Calculated properties

| Compound | Space group | Case | Functional | Remark | Result | experimental value |
|---|---|---|---|---|---|---|
| KSCN | Ima2 | - | DFT-HSE06 | - | calculated minimum vertical gap between the valence and conduction bands 5.48 eV | - |
| Sr-Cu compound SrCu | P6$_{3}$/mmc | - | rev-vdW-DF2 | - | exfoliation energy normalised by in-plane area 42.8 meV Å⁻² | - |
| AgAuS (silver gold sulfide) | Fddd | - | DFT-HSE06 | - | calculated minimum vertical gap between the valence and conduction bands 2.12 eV; bandgap calculated with spin–orbit coupling (SOC) 1.06 eV | - |
| RbCu$_{3}$Te$_{3}$ (rubidium copper telluride) | P6$_{3}$/m | - | DFT-r2SCAN | - | volume per atom 26.1 Å³ per atom | - |
| Th2ScB6C3 | P6/mmm | - | r2SCAN, from the optical spectrum | - | conduction-electron plasma energy 4.34 eV | - |
| KSb(BO$_{3}$)$_{2}$ | R$\bar{3}$ | - | HSE06, on the structure from r2SCAN | - | ε$_{∞}$ (HSE06) 2.68 | - |
| CsNb(PO4)2 | P21/m | gap: G0W0 | the Bethe-Salpeter equation (on r2SCAN's bands) | - | lowest singlet exciton binding energy from the Bethe–Salpeter equation 1.291 eV; first bright exciton energy above S$_{1}$ 53 meV; splitting between the lowest singlet and the first non-dark singlet 53 meV; total oscillator strength of the lowest bright exciton 0.26 per nm³; lowest bright exciton oscillator strength for optimally polarised light 0.8 per nm³; E(S$_{1}$) − E(T$_{1}$) 301.5 meV | - |
| sodium iron arsenide | P4/nmm | - | DFT-r2SCAN | - | electron DOS mass 2.81 m_0; minimum directional electron effective mass 1.82 m_0; electron effective mass in the heaviest direction 2.30 m_0; energy separation to the next conduction band at the CBM 0.16 eV; hole DOS mass 1.97 m_0; m$_{h}$* along the lightest direction 0.62 m_0 | - |
| 3R-CuRhO$_{2}$ | - | temperature: 300 | DFT-PBEsol | - | κ$_{L}$ in the highest-conductivity direction (BTE, PBEsol, 300 K) 64.74 W/mK; lattice thermal conductivity along the least conductive direction at 300 K (BTE, PBEsol) 60.39 W/mK; ratio of highest to lowest directional lattice thermal conductivity at 300 K from the Boltzmann transport equation with PBEsol 1.07; directionally averaged isotopically pure lattice thermal conductivity κ$_{lat}$ at 300 K from the Boltzmann transport equation with the PBEsol functional 64.92 W/mK; average relative phonon linewidth at 300 K (PBEsol) 0.7 %; mean free path at which the normalised cumulative κ$_{ph}$ reaches 0.5 at 300 K in PBEsol BTE calculations 79.9 nm | - |
| fluorite-type PtGa$_{2}$ | - | - | DFT-r2SCAN | - | volume per atom 17.5 Å³ per atom | volume = 17.21 Å³/atom (diffraction) |
| TiGe2OF6 | C2 | - | rev-vdW-DF2 | - | volume per atom 16.0 Å³ per atom | - |
| NaTlPtSe2 | Cmc21 | - | DFT-HSE06 | - | calculated bandgap energy 0.89 eV | - |
| bismuth tantalate | P2/c | - | DFT-HSE06 | - | ε$_{s}$ 57.7 | BiTaO4 (phase not stated): static permittivity = 43.5 (ceramic, microwave frequency) |
| CaAl2P2 | P63/mmc | - | r2SCAN+rVV10 | - | E$_{form}$ -0.89 eV atom⁻¹ | - |
| BaP2O6 | P21/c | - | r2SCAN+rVV10 | without LO-TO splitting | highest optical phonon frequency at Γ 1303 cm^-1 | - |
| nickel chromate | Cmmm | - | DFT-r2SCAN | the magnetic order is undecided | total magnetic moment per atom 0.33 Bohr magnetons per atom | - |